First-principles data

Compound & Space group & System & Method & V/N [Å³ per atom] & measured \\
\hline
LuBiAl2O6 & P4/mmm & - & MACE-MPA-0 (machine-learned potential) & 10.4 & - \\
MgCr2O4 & I41/amd & +1% biaxial strain in the (001) plane & r2SCAN & 10.4 & unstrained MgCr2O4 (I41/amd): volume = 10.31 Å³/atom (diffraction) \\
sodium nickel oxide (Na$_{2}$NiO$_{2}$) & P-3m1 & - & SevenNet-l3i5 (machine-learned potential) & 16.5 & Na2NiO2 (Cmc21): volume = 11.84 Å³/atom (diffraction) \\
potassium iodide (KI) & Fm-3m & - & revPBE+D3(BJ) & 43.5 & volume = 44.09 Å³/atom (diffraction) \\